1. cubic BAs: BLYP volume per atom 14.5 A^3/atom [measured: volume 13.63 Å³/atom (diffraction)]
2. Cs₂AgBiBr₆ (space group Fm-3m), pressurized to 3 GPa: r2SCAN volume per atom 33.2 A^3/atom
3. ZnSe, +1% (111) biaxial strain: PBE volume per atom 24.0 A^3/atom [measured: unstrained ZnSe (F-43m): volume 22.76 Å³/atom (diffraction)]
4. ZrTi₃C₄ (space group Pm-3m): PBEsol volume per atom 10.7 A^3/atom
5. dolomite CaMgC₂O₆ (space group R-3), pressurized to 3 GPa: PBEsol volume per atom 10.3 A^3/atom [measured: CaMgC2O6 (R-3) at ambient pressure: volume 10.71 Å³/atom (diffraction)]
6. AlB₃P₄ (space group P-43m): PET-OMat-S (machine-learned potential) volume per atom 14.0 A^3/atom
7. antifluorite Mg₂Sn (space group Fm-3m): r2SCAN volume per atom 25.8 A^3/atom [measured: volume 25.80 Å³/atom (diffraction)]
8. Tl₂CdCl₄ (space group I4/mmm): PBEsol volume per atom 29.3 A^3/atom
9. BeZnS2 (space group P63mc): PET-OMat-S (machine-learned potential) volume per atom 17.3 A^3/atom
10. wurtzite ZnS (space group P6₃mc), +0.75% (0001) biaxial strain: r2SCAN volume per atom 19.8 A^3/atom [measured: unstrained ZnS (P63mc): volume 19.81 Å³/atom (diffraction)]
11. Ca2BeN2 (space group I4/mmm): PBEsol volume per atom 14.2 A^3/atom
12. RuNbCN (space group R3m): LDA volume per atom 10.3 A^3/atom
13. CsAu (space group Pm-3m), +0.5% (001) biaxial strain: PBEsol+D3(BJ) volume per atom 33.1 A^3/atom [measured: unstrained CsAu (Pm-3m): volume 38.60 Å³/atom (293 K, diffraction)]
14. calcite-type AlBO₃: PET-MAD-S 1.6 (machine-learned potential) volume per atom 7.9 A^3/atom [measured: volume 7.91 Å³/atom (diffraction)]
15. RbLaSe₂ (space group R-3m): PBEsol volume per atom 33.0 A^3/atom [measured: volume 33.60 Å³/atom (153 K, diffraction)]
16. Ag (space group Fm-3m), +0.75% biaxial strain in the (001) plane: PBE volume per atom 17.9 A^3/atom [measured: unstrained Ag (Fm-3m): volume 16.87 Å³/atom (diffraction)]
17. TiIrAl₂ (space group I-4m2): PBE volume per atom 14.9 A^3/atom
18. RbO2 (space group I4/mmm): r2SCAN volume per atom 19.2 A^3/atom [measured: volume 21.23 Å³/atom (diffraction)]
19. Ca2PI (space group R-3m), at 8 GPa: PET-OMat-S (machine-learned potential) volume per atom 25.4 A^3/atom [measured: Ca2PI (R-3m) at ambient pressure: volume 29.75 Å³/atom (diffraction)]
20. TiAlRu₂ (space group P4/mmm): PBEsol volume per atom 13.7 A^3/atom
21. SiGe (space group P-3m1): PBEsol volume per atom 21.3 A^3/atom
22. rhombohedral Sb, pressurized to 1.5 GPa: PET-OMat-S (machine-learned potential) volume per atom 30.8 A^3/atom [measured: Sb (R-3m) at ambient pressure: volume 30.21 Å³/atom (299 K, diffraction)]
23. antifluorite Na₂S, +2% (001) biaxial strain: LDA volume per atom 22.6 A^3/atom [measured: unstrained Na2S (Fm-3m): volume 23.39 Å³/atom (diffraction)]
24. LiNO3 (space group R-3c), +2.4% biaxial strain in the (0001) plane: PBE+D4 volume per atom 10.2 A^3/atom